Al2SeS (space group P2/m) by DFT (PBEsol) (remark: doubtful) => atomic volume 24.5 A^3/atom
cubic Ba4Pt (space group Pm-3m) by r2SCAN meta-GGA => atomic volume 51.8 A^3/atom
tetragonal CoFeGa2Mo2Re2 (space group P-4m2) by DFT (PBEsol) => atomic volume 13.5 A^3/atom
monoclinic CdSSnTe (space group Cm), at 4.5 GPa by OFR2 => atomic volume 23.7 A^3/atom
triclinic C14H14N4O6 (space group P-1), +3% uniaxial strain along [100] by rVV10 => atomic volume 8.9 A^3/atom [lab value: unstrained C14H14N4O6 (P-1): volume 9.12 Å³/atom (100 K, diffraction)]
tetragonal Cu2P4SiSn (space group I-4) by DFT (PBEsol) => atomic volume 19.1 A^3/atom
rhombohedral HfPbS3 (space group R3m) by r2SCAN meta-GGA => atomic volume 25.3 A^3/atom [lab value: HfPbS3 (Pnma): volume 23.40 Å³/atom (diffraction)]
trigonal AsITe (space group P3m1) by PBEsol+D3(BJ) => atomic volume 28.7 A^3/atom
trigonal Nb10Pb7 (space group P-31m) by HISS => atomic volume 20.6 A^3/atom
hexagonal triberyllium dinitride, +1.5% biaxial strain in the (0001) plane by rSCAN => atomic volume 6.9 A^3/atom [lab value: unstrained Be3N2 (Ia-3): volume 6.75 Å³/atom (diffraction)]
tetragonal CuNiRh8 (space group P4/mmm) by r²SCAN+rVV10 => atomic volume 13.2 A^3/atom
TiNbPd8 (space group P4/m), at 6 GPa by HISS => atomic volume 14.5 A^3/atom
rhombohedral Cd2MgSn2Te5 (space group R-3m) by SevenNet-l3i5 (machine-learned potential) => atomic volume 30.1 A^3/atom
FeNiZn4Cd2 (space group P4/mmm) by MACE-MPA-0 (machine-learned potential) => atomic volume 15.1 A^3/atom
rhombohedral ordered Hg0.4Cd0.6O (space group R3m) by PET-MAD-S 1.6 (machine-learned potential) => atomic volume 16.8 A^3/atom
trigonal HfSSe5Sn2 (space group P3m1), -0.75% uniaxial strain along [1-100] by HSE06+D3 => atomic volume 25.8 A^3/atom
triclinic C6H12S2 (space group P-1), at 0.5 GPa by HSE06+D3 => atomic volume 9.7 A^3/atom
PtZr3S6Se2 (space group R-3m), +0.8% uniaxial strain along [0001] by PET-OMat-S (machine-learned potential) => atomic volume 23.6 A^3/atom
rhombohedral Br6In2RbY (space group R3) by HSE06 hybrid DFT => atomic volume 41.0 A^3/atom
trigonal S6W5 (space group P-31c) by r2SCAN meta-GGA => atomic volume 15.3 A^3/atom
monoclinic BiGeIn (space group Cm) by DFT (PBEsol) => atomic volume 25.7 A^3/atom
monoclinic Au4V (space group C2/m), +1% biaxial strain in the (100) plane by DFT (PBEsol) => atomic volume 16.5 A^3/atom
orthorhombic B3InN2P2 (space group Pmm2), -3% biaxial strain in the (010) plane by rev-vdW-DF2 => atomic volume 13.3 A^3/atom
rock-salt lithium chloride by DFT (PBEsol) => atomic volume 16.2 A^3/atom [lab value: volume 17.00 Å³/atom (diffraction)]
orthorhombic Cd3MgS2Se2 (space group Cmmm), -0.5% uniaxial strain along [010] by DFT-LDA => atomic volume 20.0 A^3/atom
MoPt3 (space group Pmmn) by r²SCAN+SOC => atomic volume 15.2 A^3/atom
tetragonal GaRu8 (space group I4/mmm) by PET-OMat-S (machine-learned potential) => atomic volume 14.0 A^3/atom
monoclinic As2BiPd2Sb (space group P21) by optPBE-vdW => atomic volume 22.2 A^3/atom
rhombohedral Mo2Ti2V (space group R-3m), at 2 GPa by PET-OMAD-S (machine-learned potential) => atomic volume 14.7 A^3/atom
rhombohedral Ga3Se2 (space group R-3m) by SevenNet-0 (machine-learned potential) (remark: doubtful: it relaxed to a cell whose proportions differ from the given one's by over 8%) => atomic volume 22.9 A^3/atom
rhombohedral Mg7Se6Te (space group R3m) by DFT (PBEsol) => atomic volume 27.1 A^3/atom
trigonal Hf6N6S2Te (space group P-31m) by mBEEF => atomic volume 14.7 A^3/atom